Calculated properties

formula  space group  case  method  remark  result  lab value
B4N3As  Amm2  -  r²SCAN  -  unit-cell parameter a 2.776 Å; lattice parameter b 5.661 Å; cell parameter along the c axis 7.963 Å; ρ 4.252 g/cm^3; mean nearest-neighbour (NN) spacing 1.648 Å  -
Na2AuCoO4  Pm  under 2 GPa pressure  GGA-PBEsol  -  unit-cell parameter a 3.409 Å; lattice parameter b 5.645 Å; cell parameter along the c axis 5.741 Å; ρ 5.761 g/cm^3; mean nearest-neighbour (NN) spacing 1.968 Å; shortest center-to-vertex distance in the Au coordination polyhedron 1.979 Å  -
HfZrTi2O8  Cm  -  r²SCAN  -  unit-cell parameter a 10.85 Å; lattice parameter b 3.926 Å; cell parameter along the c axis 7.726 Å; ρ 5.313 g/cm^3; mean nearest-neighbour (NN) spacing 1.954 Å; conventional unit-cell parameter β 110.5 degrees  -
MgY2HfO6  R3  -  GGA-PBEsol  -  unit-cell parameter a 5.521 Å; cell parameter along the c axis 14.21 Å; ρ 6.331 g/cm^3; mean nearest-neighbour (NN) spacing 2.086 Å  -
Ta7Si  I4/mmm  -  r²SCAN  -  unit-cell parameter a 4.640 Å; cell parameter along the c axis 13.04 Å; ρ 15.31 g/cm^3; mean nearest-neighbour (NN) spacing 2.829 Å  -
HT-TiPtGe  -  under biaxial strain of -1.5% in the (001) plane  r²SCAN  -  unit-cell parameter a 6.312 Å; lattice parameter b 3.824 Å; cell parameter along the c axis 7.617 Å; ρ 11.40 g/cm^3; mean nearest-neighbour (NN) spacing 2.511 Å; shortest center-to-vertex distance in the Pt coordination polyhedron 2.448 Å  TiPtGe (Pnma): a = 6.381, b = 3.891, c = 7.503 Å (on the paper's own axes)
ZrTiSn2Se2  P4mm  under 4 GPa pressure  r²SCAN  -  unit-cell parameter a 3.884 Å; cell parameter along the c axis 8.138 Å; ρ 7.228 g/cm^3; mean nearest-neighbour (NN) spacing 2.745 Å; shortest center-to-vertex distance in the Ti coordination polyhedron 2.706 Å; first-shell Ti bond distance (max.) 2.949 Å  -
AgNi2IO6  R3  -  HSE  not the ground state  unit-cell parameter a 5.260 Å; cell parameter along the c axis 14.54 Å; ρ 6.407 g/cm^3; mean nearest-neighbour (NN) spacing 1.956 Å; shortest center-to-vertex distance in the Ni coordination polyhedron 2.012 Å; first-shell Ni bond distance (max.) 2.223 Å  -
MgZrF6 (magnesium hexafluorozirconate)  P4/mmm  under biaxial strain of +2.4% in the (001) plane  HSE  -  unit-cell parameter a 4.164 Å; cell parameter along the c axis 8.076 Å; ρ 2.721 g/cm^3; mean nearest-neighbour (NN) spacing 2.017 Å; shortest center-to-vertex distance in the Mg coordination polyhedron 2.082 Å  -
Fe5PtPdNi  Amm2  -  GGA-PBEsol  -  unit-cell parameter a 3.662 Å; lattice parameter b 7.396 Å; cell parameter along the c axis 7.217 Å; ρ 10.86 g/cm^3; mean nearest-neighbour (NN) spacing 2.562 Å; shortest center-to-vertex distance in the Pt coordination polyhedron 2.557 Å  -
TiMo2TaSi4  Pmm2  -  GGA-PBEsol  -  unit-cell parameter a 3.088 Å; lattice parameter b 7.957 Å; cell parameter along the c axis 4.771 Å; ρ 7.552 g/cm^3; mean nearest-neighbour (NN) spacing 2.585 Å  -
NpPd2Ge2  I4/mmm  -  GGA-PBEsol  -  unit-cell parameter a 4.113 Å; cell parameter along the c axis 10.47 Å; ρ 11.16 g/cm^3; mean nearest-neighbour (NN) spacing 2.591 Å  a = 4.252, c = 10.11 Å (ThCr2Si2 type, X-ray powder diffraction)
triclinic copper tungstate  P-1  under biaxial strain of -1.2% in the (001) plane  r²SCAN  -  unit-cell parameter a 4.635 Å; lattice parameter b 4.838 Å; cell parameter along the c axis 5.944 Å; ρ 7.833 g/cm^3; mean nearest-neighbour (NN) spacing 1.850 Å; shortest center-to-vertex distance in the W coordination polyhedron 1.785 Å  CuWO4 (triclinic cuproscheelite, P-1): a = 4.709, b = 5.845, c = 4.884 Å (powder x-ray diffraction, on the paper's own axes); unstrained CuWO4 (P-1): density = 7.5 g/cm³ (298 K)
Cu2ZnSnSe3Te  Cm  -  GGA-PBEsol  -  unit-cell parameter a 8.186 Å; lattice parameter b 8.140 Å; cell parameter along the c axis 7.053 Å; ρ 5.850 g/cm^3; mean nearest-neighbour (NN) spacing 2.442 Å; conventional unit-cell parameter β 125.3 degrees  -
Bi8Te3  R-3m  -  r²SCAN  -  unit-cell parameter a 4.500 Å; cell parameter along the c axis 68.05 Å; ρ 8.577 g/cm^3; mean nearest-neighbour (NN) spacing 3.093 Å; shortest center-to-vertex distance in the Bi coordination polyhedron 3.060 Å; first-shell Bi bond distance (max.) 3.280 Å  -
Ag2ZrCl6  R-3  -  r²SCAN+D3(BJ)  -  unit-cell parameter a 6.575 Å; cell parameter along the c axis 17.43 Å; ρ 3.966 g/cm^3; mean nearest-neighbour (NN) spacing 2.499 Å  -